Calculated properties

monoclinic Ag2TiInO4 (C2/m) by LDA (remark: not the ground state) -> magnetic moment 0.00 μB/atom
tetragonal Na2SrSbH (P4/mmm) by r2SCAN -> formation energy from the elements -0.71 eV atom⁻¹
Ti2PdNi3Al2 (P-4m2) by PET-OMat-S (machine-learned potential) -> frequency of the lowest Γ-point optical mode (negative values denote imaginary frequencies) 56.47 cm-1
tetragonal Bi2O2Se (bismuth oxyselenide) (I4/mmm), +0.5% uniaxial strain along [100] by GAM -> V/N 20.2 Å3/atom [measured: unstrained Bi2O2Se (I4/mmm): volume 18.49 Å³/atom (diffraction)]
La3C (R-3m), on the lattice of Y3C by PBEsol -> near-Fermi-level density of states (DOS, window half-width ≈ 0.2 eV) 1.151 states/eV per atom, avg. Fermi velocity vF 2.898 10⁵ m/s, Drude plasma energy ħω_p averaged over directions 3.960 eV, intraband plasma frequency ωp (E ∥ ab) 3.896 eV, free-carrier plasma energy in the c direction 4.087 eV, directionally averaged resistivity–mean free path product 12.01 10⁻¹⁶ Ω m²
Sr2CaBN3 (P4/mmm) by BEEF-vdW -> hole eff. mass (directional harmonic avg.) 0.676 m0
tetragonal CsF2 (I4/mmm), +5.4% shear strain between [110] and [001] by r2SCAN (remark: doubtful: the cell may not be fully relaxed; without LO-TO splitting) -> maximum zone-center phonon frequency (no LO-TO splitting) 323 cm-1
tetragonal SrNbNiAs2 (I-4m2) by PBEsol -> bulk elastic modulus 77 GPa